compound; space group; case; method; remark; result; experiment
CdHOBr; P63mc; -; HSE06; without LO-TO splitting; highest phonon wavenumber at q = 0 (without LO–TO splitting) 3782 cm⁻¹; -
Cs2Au2Te5Se; C2; -; PBEsol; -; electron band mass 0.16 m_0; -
InAlS2; C2/c, monoclinic; -; PET-OMAD-S (machine-learned potential); -; incompressibility 24 GPa; -
Ta2WSi6; C222, orthorhombic; -; SevenNet-0 (machine-learned potential); -; lowest zone-center optical phonon frequency (negative if imaginary) 71.59 cm⁻¹; -
In5N4Sb; R3m; -; GAM; -; electronic density of states near the Fermi level (within about 0.2 eV) 0.159 states/eV per atom; -
XA-type Fe2CoSi; -; ε_biax = +1.5% in the (001) plane, all other strains zero; PBEsol+SOC; -; magnetization M 1.23 μB per atom; unstrained Fe2CoSi (inverse Heusler Xa (Hg2CuTi type), F-43m): saturation moment per atom 1.248 μB
SrV2PdS8; P-3, trigonal; -; r²SCAN; -; hole conductivity effective mass (directional harmonic mean) 0.999 m_0; -
Ti2AgGa; Fm-3m, cubic; -; PBEsol; -; cell volume per atom 16.1 Å3/atom; -
Sc3InN4; Pmmm, orthorhombic; -; PET-OMAD-S (machine-learned potential); -; incompressibility 196 GPa; -
CdHg4Zn3S8; R3m, rhombohedral; -; r²SCAN; -; hole conductivity effective mass (directional harmonic mean) 0.288 m_0; -
RbAg3Te2; P-3m1; +1.6% biaxial strain in the (0001) plane; rMS-RPBEl; -; "E_strain 0.832 meV atom⁻¹; mean in-plane stress (negative in compression) 0.223 GPa"; -
HfV2C2; R-3m, rhombohedral; -; TPSS; -; electronic density of states near the Fermi level (within about 0.2 eV) 0.422 states/eV per atom; -